Crystal & Symmetry & System & Method & Remark & Cell volume per atom [Å^3/atom] & expt. \\
\hline
tetragonal SnSi$_{9}$ & I$\bar{4}$m2, #119 & - & PET-MAD-S 1.6 (machine-learned potential) & - & 21.4 & - \\
matlockite PbFCl & - & - & PBE & - & 21.3 & volume = 20.31 Å³/atom (diffraction) \\
MnSnO3 & R3c & - & rigid-ion Morse (force field) & - & 11.8 & MnSnO3 (R-3): volume = 12.02 Å³/atom (diffraction) \\
orthorhombic Ga$_{2}$InP$_{2}$As & Imm2, #44 & - & PBEsol & - & 22.5 & - \\
trigonal Co$_{2}$Cu & P$\bar{3}$m1, #164 & biaxially strained by -2% in the (0001) plane & PBEsol & - & 10.4 & - \\
orthorhombic HfTiSi$_{4}$ & Amm2, #38 & biaxially strained by -3% in the (001) plane & PBE & - & 14.8 & - \\
monoclinic Bi$_{2}$FeAlO$_{6}$ & C2/m, #12 & - & SevenNet-0 (machine-learned potential) & - & 12.0 & - \\
bcc Cs & - & - & SevenNet-0 (machine-learned potential) & doubtful: the result may have an error that comes from the set-up or the analysis & 108.1 & volume = 110.45 Å³/atom (5 K, diffraction) \\
trigonal MgCu$_{2}$ZnO$_{4}$ & P3m1, #156 & - & PBEsol & - & 11.5 & - \\
Sn2STe & P4/mmm & - & PBEsol & - & 27.7 & - \\
tetragonal DyNbS$_{4}$ & I$\bar{4}$m2, #119 & 3 GPa & PBEsol & - & 21.9 & - \\
IrCo4Ni2 & Cm & - & PET-OMat-S (machine-learned potential) & - & 11.5 & - \\
tetragonal Fe$_{12}$Pt$_{3}$Pd & I4/mmm, #139 & - & MACE-MPA-0 (machine-learned potential) & - & 13.1 & - \\
monoclinic W$_{2}$S$_{3}$Se & Cm, #8 & - & GFN1-xTB (tight binding) & - & 17.4 & - \\
rhombohedral Li$_{2}$NbOsS$_{6}$ & R$\bar{3}$, #148 & 2 GPa & SevenNet-l3i5 (machine-learned potential) & - & 17.4 & - \\
tetragonal Al$_{2}$PAs & P$\bar{4}$m2, #115 & biaxially strained by -1.2% in the (001) plane & PET-MAD-S 1.6 (machine-learned potential) & - & 21.4 & - \\